Simulation summary

1. PtTe [R-3m], -2.4% biaxial strain in the (10-10) plane: r2SCAN+rVV10 average volume per atom 22.4 A^3/atom; vs experimental value: unstrained PtTe (R-3m): volume 22.65 Å³/atom (diffraction)
2. Ta2IrCo5 [Amm2]: MACE-MPA-0 (machine-learned potential) average volume per atom 12.7 A^3/atom
3. Bi2Te3 [R-3m]: PBE+D3 average volume per atom 35.1 A^3/atom; vs experimental value: volume 33.95 Å³/atom (diffraction)
4. orthorhombic HfSrO3 [#62]: PBEsol average volume per atom 13.4 A^3/atom
5. SnSrO3 [#74]: rigid-ion Morse (force field) average volume per atom 13.4 A^3/atom; vs experimental value: SnSrO3 (Pnma): volume 13.07 Å³/atom (diffraction)
6. orthorhombic tridymite (SiO2) [C2221], +1% uniaxial strain along [010]: LDA average volume per atom 12.9 A^3/atom; vs experimental value: unstrained SiO2 (C2221): volume 15.08 Å³/atom (diffraction)
7. CsCl-type CdLa: vdW-DF average volume per atom 31.4 A^3/atom; vs experimental value: volume 29.89 Å³/atom (diffraction)
8. Mo2W3Si10 [#69]: PBEsol average volume per atom 13.3 A^3/atom
9. AlGaPAs [P-4m2]: PBEsol average volume per atom 21.5 A^3/atom
10. Cd3Mg5S8 [#16]: PET-MAD-S 1.6 (machine-learned potential) average volume per atom 23.6 A^3/atom
11. InCu2Ag [#216], at 4 GPa: WC average volume per atom 14.9 A^3/atom
12. PdPtSi2 [#31], +1% biaxial strain in the (010) plane: LDA average volume per atom 14.7 A^3/atom
13. eta2-AlCu [C2/m], started as C2/m: MACE-MPA-0 (machine-learned potential) average volume per atom 14.0 A^3/atom; vs experimental value: volume 14.03 Å³/atom (diffraction)
14. AlGaSc2O6 [#146], at 7.5 GPa: SevenNet-l3i5 (machine-learned potential) average volume per atom 10.1 A^3/atom
15. Mo2N [#164]: PBEsol average volume per atom 11.9 A^3/atom; vs experimental value: Mo2N (I41/amd): volume 11.76 Å³/atom (diffraction)
16. CuBiF4 [R-3m], at 7.5 GPa: r²SCAN average volume per atom 12.9 A^3/atom
17. Mg6CdZnO8 [C2/m]: PBE average volume per atom 10.2 A^3/atom
18. VNbO5 [#8]: PBEsol average volume per atom 13.0 A^3/atom
19. stannite ZnCu2GeSe4: r²SCAN average volume per atom 21.8 A^3/atom; vs experimental value: volume 21.73 Å³/atom (diffraction)
20. CuPt-ordered In2SbAs [#160]: LDA average volume per atom 30.9 A^3/atom
21. Al2GaBN4 [#25]: rev-vdW-DF2 average volume per atom 13.7 A^3/atom
22. NiSi2 [P4/mmm]: PBEsol average volume per atom 12.9 A^3/atom; vs experimental value: NiSi2 (Fm-3m): volume 13.17 Å³/atom (diffraction)
23. In2GeSiO7 [Cm], -2.4% biaxial strain in the (010) plane: PBE average volume per atom 12.6 A^3/atom
24. CaGa2 [P6/mmm]: PBEsol average volume per atom 21.5 A^3/atom
25. SnSi6C7 [#160], -1% biaxial strain in the (11-20) plane: PBE average volume per atom 11.1 A^3/atom
26. In2RuLi [#225]: SevenNet-l3i5 (machine-learned potential) average volume per atom 17.4 A^3/atom; vs experimental value: volume 16.69 Å³/atom (diffraction)
27. AlCuSiSe4 [#82], -1.5% biaxial strain in the (001) plane: PBE average volume per atom 22.9 A^3/atom
28. AgCoGdB2 [#119], at 12 GPa: PET-OMat-S (machine-learned potential) average volume per atom 12.1 A^3/atom
29. NiCoGeSi [#25], -2% biaxial strain in the (100) plane: r²SCAN average volume per atom 11.8 A^3/atom
30. triclinic V2NiO6: PET-OMat-S (machine-learned potential) average volume per atom 11.4 A^3/atom; vs experimental value: volume 10.88 Å³/atom (diffraction)
31. xenotime YPO4 [#141]: MACE-MPA-0+D3(BJ) (machine-learned potential) average volume per atom 12.1 A^3/atom; vs experimental value: volume 11.87 Å³/atom (diffraction)
32. BaSrTiZrO6 [F-43m]: CHGNet 0.3.0 (machine-learned potential) average volume per atom 13.8 A^3/atom